DFT results

compound & symmetry & system & experiment & method & remark & result \\
\hline
As1 Be1 Li1 & P6$_3$mc, no. 186 & - & As1 Be1 Li1 (P4/nmm): volume 14.57 Å³/atom (diffraction) & PBEsol & - & volume per atom 13.3 Å³ per atom \\
Ba4 Co1 Cu1 O6 & C2/m, no. 12 & - & - & PBEsol & - & volume per atom 16.8 Å³ per atom \\
Bi1 In1 O2 Sc1 & I4mm, no. 107 & - & - & PBEsol & - & density of states within about 0.2 eV of the Fermi energy 0.222 states/eV per atom \\
O2 Sc2 Se1 & P$\bar{3}$m1, no. 164 & - & - & HSE06 & - & calculated smallest direct gap 2.921 eV \\
ScGaO3 & R32 & - & - & DD-RSH-CAM+SOC & - & calculated E$_{gap}$ 7.08 eV \\
LiAuCl2 & I-42d & - & - & PBEsol & - & min. optical phonon freq. at Γ (imag. as negative) -55.51 1/cm \\
InAl3SbAs3 & P3m1 & - & - & PBEsol & without LO-TO splitting & top zone-centre optical mode 365 1/cm \\
Cs3 F1 I2 & P$\bar{3}$m1, no. 164 & - & - & PBEsol & - & ΔH$_f$ -1.97 eV atom⁻¹ \\
CsNS3 & R3m & - & - & r2SCAN & - & D$_{calc}$ 2.775 g/cc; mean nearest-neighbor separation 2.031 Å; lattice constant a 7.221 Å; lattice parameter c 9.664 Å; mean bond length between the Cs site and its 16 nearest neighbours 3.811 Å \\
two-layer pseudowollastonite (calcium metasilicate) & C2/c, no. 15 & +2.4% strain along [001], no Poisson relaxation & unstrained CaSiO3 (α, C2/c): static permittivity 6.82 (ceramic, microwave frequency) & PBEsol & - & static dielectric constant ε$_0$ 11.4 \\
CdI2-type nickel dioxide & - & +1.6% strain along [1$\bar{1}$00], no Poisson relaxation & - & vdW-DF2 & doubtful: it relaxed to a cell whose proportions differ from the given one's by over 8% & min. optical phonon freq. at Γ (imag. as negative) 444.6 1/cm \\
Ge1 Si2 W6 & P$\bar{6}$2m, no. 189 & - & - & HSEsol & - & density of states within about 0.2 eV of the Fermi energy 0.354 states/eV per atom \\
H1 S1 Y1 & P6$_3$/mmc, no. 194 & biaxially strained by +2% in the (11$\bar{2}$0) plane, cell otherwise fixed & - & r2SCAN & - & min. optical phonon freq. at Γ (imag. as negative) 113.3 1/cm \\
Al1 Sc2 Zn1 & Cmmm, no. 65 & - & - & HSE06 & - & density of states within about 0.4 eV of the Fermi energy 0.445 states/eV per atom \\
As2 Ca2 Sr1 & P$\bar{3}$m1, no. 164 & - & - & LDA & - & elastic constant C$_{13}$ 32.16 GPa; elastic constant C$_{33}$ 46.21 GPa; elastic constant C$_{44}$ 34.53 GPa; Poisson's ratio (Hill) 0.274; polycrystalline longitudinal elastic wave velocity v$_l$ 4.461 km/s; transverse elastic wave velocity in the polycrystal 2.489 km/s \\
Au1 Br1 S2 & C222$_1$, no. 20 & - & - & PET-OMat-S+D3(BJ) (machine-learned potential) & - & min. optical phonon freq. at Γ (imag. as negative) 44.01 1/cm \\
ordered LiIn$_{0.5}$Al$_{0.5}$Se$_2$ & I$\bar{4}$, no. 82 & - & - & WC & - & ΔH$_f$ -0.99 eV atom⁻¹ \\
ordered Mg$_{0.25}$Hg$_{0.25}$Zn$_{0.5}$Te$_{0.75}$Se$_{0.25}$ & Cm, no. 8 & - & - & r2SCAN & - & hole effective mass (harmonic mean over directions) 0.266 m_e; maximum zone-centre vibrational frequency of the computational cell 287.1 1/cm; E$_{mix}$ (ref. MgHgZn$_2$Se$_4$ and MgHgZn$_2$Te$_4$, both I$\bar{4}$2m) 8.681 meV atom⁻¹ \\
BaCu4As2 & Cmmm & at 10 GPa & - & optB86b-vdW & - & density of states within about 0.2 eV of the Fermi energy 0.361 states/eV per atom \\
rhombohedral molybdenum diboride & - & - & - & r2SCAN & without LO-TO splitting & top zone-centre optical mode 913 1/cm \\
Cs3RbHFBr2 & Pm & - & - & r²SCAN+D3(BJ) & doubtful: it includes the strain energy of another functional's geometry & ΔH$_f$ -1.85 eV atom⁻¹ \\
Fe7Pd & Im-3m & - & - & r2SCAN & - & D$_{calc}$ 8.406 g/cc; mean nearest-neighbor separation 2.517 Å; lattice constant a 5.814 Å; mean bond length between the Pd site and its 8 nearest neighbours 2.517 Å \\
ordered Cd$_{0.5}$Hg$_{0.5}$Te$_{0.5}$Se$_{0.5}$ & Cm, no. 8 & - & - & PBEsol & - & volume per atom 31.3 Å³ per atom \\
MgScNiCu & F-43m & - & - & MACE-MPA-0 (machine-learned potential) & - & polycrystalline longitudinal elastic wave velocity v$_l$ 4.934 km/s; transverse elastic wave velocity in the polycrystal 2.598 km/s; θ$_D$ from elastic constants 344.6 K \\